Calculated properties

- an extra Li atom in amorphous MgSiO3, charge +1, mean over cells: PBEsol on r²SCAN geometries (remark: not checked against measurements; a learned potential made the glass) barrier to migrate 10 Å from its lowest site 1.41 eV
- amorphous InGaZnO4 (cooled at 270 K/ps), In atom (neighbours O at 2.07, 2.13, 2.19, 2.20, 2.20 and 2.45 Å; nearest metal Zn at 2.93 Å; 4.3 Å from the defect) at interstitial H (charge 0; as H on metal; nearest metals Zn at 1.8 Å, Zn at 2.0 Å, In at 2.3 Å, Ga at 2.7 Å and Ga at 3.1 Å): HSE06 on r²SCAN geometries (remark: a learned potential made the glass; this form is never the stable one in HSE06) net s spin on the atom (in its PAW sphere) -0.002 electrons, net p spin on the atom (in its PAW sphere) 0.000 electrons, net d spin on the atom (in its PAW sphere) 0.003 electrons
- LiMg2Tl [Fm-3m, #225]: GGA-PBEsol (remark: the lattice has imaginary phonons at 295 K in one or more functionals) lattice constant a 6.907 Å [lab value: a = 6.837 Å (diffraction)]
- Co(0001) whose terrace holds 1.2 Cl atoms per nm², etch step *Co + *Cl → CoCl(g) (the Co is an adatom, and takes Cl from the terrace), 0.84 nm² cell: r²SCAN+rVV10 Co-Cl distance at the transition state (a bond that the reaction forms) 2.35 Å, Co-Cl distance at the transition state (a bond that the reaction breaks, shorter of two) 2.52 Å, Co-Cl distance at the transition state (a bond that the reaction breaks, longer of two) 3.17 Å, lower bound on the transition state's imaginary frequency 43 cm-1
- rs-Al0.75Sc0.25N with 4.17 cation% Ca and 4.17 cation% Zr, stress-free, one quasi-random Al32Sc12Zr2Ca2N48 cell: r²SCAN+rVV10 (remark: not checked against measurements) lattice constant a 4.236 Å
- gaseous InMeBr2, name: dibromo(methyl)indium: ωB97M-V//ωB97X-D3(BJ) In 5s share of the extra electron's orbital in the relaxed anion 31 %, In 5p share of the extra electron's orbital in the relaxed anion 29 %, Br 4p share of the extra electron's orbital in the relaxed anion 18 %, C 2p share of the extra electron's orbital in the relaxed anion 10 %, share of the extra electron's orbital in the relaxed anion that lies outside the free atoms' occupied shells 8 %, root-mean-square radius of the extra electron's orbital in the relaxed anion 2.2 Å
- polar orthorhombic (Pca21) Hf0.5Zr0.5O2 with Sc on 6.25% of the cation sites and compensating vacancies on 1.56% of the O sites, (111) film at -3% biaxial strain, one quasi-random Hf15Zr15Sc2O63 cell, uniform polarization reversal with oxygen crossing the cation planes, through Pbcm: r²SCAN+rVV10 mean travel of the anions relative to the cations 0.717 Å, effective charge of an anion over its travel -2.01 e
- Si dangling bond with two C back-bonds and one N back-bond near the nitridated SiO2/4H-SiC(11-20) interface, 0.6 Å into the 4H-SiC from interface 2, total charge 0, reaction: Si-H → bare Si + H in a nearby bond: r²SCAN + harmonic transition-state theory (remark: one path at one site in one model; the bonds that change differ from those named; only H's modes are counted; no tunnelling; the same calculation in HSE06 missed its lab check) kinetic isotope effect on the forward rate, hydrogen over deuterium (at 125 °C) 1.9, kinetic isotope effect on the forward rate, hydrogen over deuterium (at 400 °C) 1.6, kinetic isotope effect on the reverse rate, hydrogen over deuterium (at 125 °C) 2.3, kinetic isotope effect on the reverse rate, hydrogen over deuterium (at 400 °C) 1.8
- α-cristobalite SiO2(101) slab with single (Q3) silanols at a coverage of 4.9 nm⁻², Cl atom (bonded to In; accepting an H bond from O; one of 3 alike) of intact adsorbed InCl3, coverage 0.61 per nm²: PBEsol ΔSCF on r²SCAN+rVV10 geometries (remark: not checked against measurements) core-level Cl 2p3/2 binding-energy shift (relative to Cl bonded to In in gaseous InCl3) -1.05 eV
- w-Al0.75Sc0.25N:La with La at 8.33% of cation sites, (0001) film at -3% biaxial strain, one quasi-random Al32Sc12La4N48 cell, single domain: r²SCAN+rVV10 (remark: not checked against measurements) piezoelectric constant e33 1.71 C/m², piezoelectric constant e31 -0.75 C/m², piezoelectric constant e15 -0.68 C/m², piezoelectric constant e31,f of a clamped film -1.51 C/m²
- clean Mo(110) surface, Hf atom (in C6H18HfN3; bonded to 3 N, and to 2 Mo of the surface) of the adsorbed product of the step Hf(NMe2)4 → Hf(NMe2)3* + NMe2*, coverage 0.89 per nm²: RPBE ΔSCF on r²SCAN+rVV10 geometries (remark: not checked against measurements; the product may have lower forms; less sure for a transition metal in a compound) core-level Hf 4f7/2 binding-energy shift (relative to Hf bonded to 4 N in gaseous Hf(NMe2)4, after adding the adsorbate-free surface's work function) -0.70 eV
- the Σ33 (714)[11-2] symmetric tilt grain boundary in rock-salt TiN: r²SCAN (remark: not checked against measurements) work of separation 2.72 J/m²
- the reaction CH3* → CH2* + H* on Al-terminated θ-CuAl2(001) precovered with 4.1 CH3 per nm², 1.46 nm² cell: harmonic transition-state theory on rev-vdW-DF2 (remark: this method missed its lab check on clean surfaces' barriers; the surface itself rearranges) log10 of the forward rate constant in s⁻¹ (200 °C) -1.5, log10 of the forward rate constant in s⁻¹ (300 °C) 0.9, log10 of the forward rate constant in s⁻¹ (400 °C) 2.7, log10 of the backward rate constant in s⁻¹ (300 °C, per site at unit coverages) -0.9
- a 5-layer stack of WS2 in AbA CaC BcB CbC BcB stacking, sites lettered from the bottom, anions in capitals: LDA (remark: not checked against measurements) lattice constant (fixed at the lone layer's) 3.131 Å, electrostatic potential step (vacuum above minus below) 158.8 mV, out-of-plane 2D polarization (positive upward) 1.406 pC/m
- HfO2:Er (Pca2₁, 6.25% cation-site substitution, 1.56% of O sites vacant for charge balance), stress-free, one quasi-random Hf30Er2O63 cell, uniform polarization reversal with oxygen crossing the cation planes, through Pbcm: r²SCAN+rVV10 (remark: this method missed its lab check; real films switch at far lower fields) intrinsic coercive field from the path's steepest slope (forward) 18.7 MV/cm, intrinsic coercive field from the path's steepest slope (backward) 17.8 MV/cm
- Au2TiAl [Fm-3m, #225]: r²SCAN (remark: not checked against measurements; the lattice has imaginary phonons at 295 K in one or more functionals) share of the projected density of states at the Fermi level (Au p orbitals) 3 %, share of the projected density of states at the Fermi level (Au d orbitals) 10 %